DFT results

crystal  symmetry  case  functional  result  experimental value
HfSSe  -  sheet, two layers, parallel, S over S  PBE+D3(BJ)  lattice constant a 3.663 Å; mean distance to the nearest neighbour 2.582 Å; height between the outermost atoms 8.988 Å; spacing of the two layers' centres 5.953 Å  -
GeBi2SeTe3  -  freestanding sheet, parallel-stacked bilayer, Te on top of Bi  rev-vdW-DF2  lattice constant a 4.257 Å; mean distance to the nearest neighbour 2.998 Å; height between the outermost atoms 25.25 Å; spacing of the two layers' centres 14.22 Å  -
BSb  -  sheet, two layers, parallel, Sb over Sb  rev-vdW-DF2  lattice constant a 3.719 Å; mean distance to the nearest neighbour 2.150 Å; height between the outermost atoms 4.645 Å; spacing of the two layers' centres 4.533 Å  -
MnP  Pnma  -  DFT-PBEsol  lattice constant a 5.141 Å; lattice constant b 3.079 Å; lattice constant c 5.794 Å; density 6.221 g/cm³; mean distance to the nearest neighbour 2.242 Å; mean distance from P to its 8 nearest neighbours 2.372 Å  a = 5.916 Å (orthorhombic, distorted NiAs type (Pbnm setting), single crystal, Pbnm setting, on the paper's own axes), density = 5.706 g/cm³ (X-ray)
MoTe2  -  freestanding sheet, 180°-twisted bilayer with Te in the hollow position  PBE+D3(BJ)  lattice constant a 3.505 Å; mean distance to the nearest neighbour 2.718 Å; height between the outermost atoms 10.64 Å; spacing of the two layers' centres 7.011 Å  -
BN  -  freestanding sheet, two monolayers stacked with a 180° twist, nitrogen above boron  rev-vdW-DF2  lattice constant a 2.510 Å; mean distance to the nearest neighbour 1.449 Å; height between the outermost atoms 3.296 Å; spacing of the two layers' centres 3.295 Å  -
CaCl2  -  freestanding sheet, parallel bilayer, Cl-on-Cl stacking  PBE+D3(BJ)  lattice constant a 4.066 Å; mean distance to the nearest neighbour 2.742 Å; height between the outermost atoms 9.334 Å; spacing of the two layers' centres 6.495 Å  -
GeSb2Se4  -  freestanding sheet, parallel-stacked bilayer, Se on top of Ge  rev-vdW-DF2  lattice constant a 3.996 Å; mean distance to the nearest neighbour 2.786 Å; height between the outermost atoms 23.92 Å; spacing of the two layers' centres 13.44 Å  -
K2PtS2  Immm  -  DFT (LDA)  lattice constant a 3.583 Å; lattice constant b 6.865 Å; lattice constant c 9.170 Å; density 4.968 g/cm³; mean distance to the nearest neighbour 2.673 Å; mean distance from S to its 2 nearest neighbours 2.344 Å  a = 3.59, b = 7.08, c = 9.37 Å (diffraction, on the paper's own axes)
In2Te3  -  freestanding sheet, parallel-stacked bilayer, Te on top of In  PBE+D3(BJ)  lattice constant a 4.236 Å; mean distance to the nearest neighbour 2.936 Å; height between the outermost atoms 16.72 Å; spacing of the two layers' centres 9.743 Å  -
In2GaAlP4  Pmm2  -  DFT-PBEsol  lattice constant a 3.998 Å; lattice constant b 7.996 Å; lattice constant c 5.670 Å; density 4.126 g/cm³; mean distance to the nearest neighbour 2.416 Å; mean distance from P to its 4 nearest neighbours 2.452 Å  -
TaNb5N6  P-62m  -  DFT-r2SCAN  lattice constant a 5.138 Å; lattice constant c 5.592 Å; density 9.474 g/cm³; mean distance to the nearest neighbour 2.203 Å; mean distance from N to its 6 nearest neighbours 2.211 Å  -
CoBr2  -  freestanding sheet, parallel-stacked bilayer, Br on top of Co  rev-vdW-DF2  lattice constant a 3.681 Å; mean distance to the nearest neighbour 2.567 Å; height between the outermost atoms 8.994 Å; spacing of the two layers' centres 6.114 Å  -
WS2  -  freestanding sheet, double layer, interlayer rotation 180°, S–S eclipsed across the interface  PBE+D3(BJ)  lattice constant a 3.157 Å; mean distance to the nearest neighbour 2.409 Å; height between the outermost atoms 9.792 Å; spacing of the two layers' centres 6.640 Å  -
NbS2  -  freestanding sheet, parallel bilayer, S-on-S stacking  PBE+D3(BJ)  lattice constant a 3.305 Å; mean distance to the nearest neighbour 2.466 Å; height between the outermost atoms 9.494 Å; spacing of the two layers' centres 6.356 Å  -
Ni2GaAl  P4/mmm  -  DFT-PBE  lattice constant a 4.092 Å; lattice constant c 2.929 Å; density 7.247 g/cm³; mean distance to the nearest neighbour 2.516 Å; mean distance from Ga to its 8 nearest neighbours 2.516 Å  -
CdNiS2  P3m1  -  DFT-PBE  lattice constant a 3.874 Å; lattice constant c 6.405 Å; density 4.692 g/cm³; mean distance to the nearest neighbour 2.322 Å; mean distance from Ni to its 4 nearest neighbours 2.279 Å  -
Fe2PdNi  P4/mmm  -  DFT-PBEsol  lattice constant a 3.619 Å; lattice constant c 3.676 Å; density 9.547 g/cm³; mean distance to the nearest neighbour 2.559 Å; mean distance from Pd to its 12 nearest neighbours 2.572 Å  -
MgCuSn  F-43m  -  DFT-r2SCAN  lattice constant a 6.176 Å; density 5.823 g/cm³; mean distance to the nearest neighbour 2.674 Å; mean distance from Sn to its 4 nearest neighbours 2.674 Å  a = 6.22 Å
AgIn  C2/m  -  DFT-PBEsol  lattice constant a 5.078 Å; lattice constant b 3.493 Å; lattice constant c 4.850 Å; density 9.157 g/cm³; mean distance to the nearest neighbour 2.845 Å; β of the conventional cell 110.1 °  -
GeBiSbTe4  -  freestanding sheet, double layer, interlayer rotation 180°, Te–Te eclipsed across the interface  rev-vdW-DF2  lattice constant a 4.274 Å; mean distance to the nearest neighbour 3.003 Å; height between the outermost atoms 26.43 Å; spacing of the two layers' centres 15.20 Å  -
Hf2S2SeTe  Cm  -  r2SCAN+D3(BJ)  lattice constant a 26.03 Å; lattice constant b 3.715 Å; lattice constant c 6.450 Å; density 6.866 g/cm³; mean distance to the nearest neighbour 2.612 Å; β of the conventional cell 103.2 °  -
NbSe2  -  freestanding sheet, 180°-twisted bilayer with Se in the hollow position  PBE+D3(BJ)  lattice constant a 3.421 Å; mean distance to the nearest neighbour 2.592 Å; height between the outermost atoms 9.501 Å; spacing of the two layers' centres 6.125 Å  -
In2GaAlAs4  Pmm2  -  DFT (LDA)  lattice constant a 4.118 Å; lattice constant b 8.242 Å; lattice constant c 5.833 Å; density 5.250 g/cm³; mean distance to the nearest neighbour 2.489 Å; mean distance from As to its 4 nearest neighbours 2.526 Å  -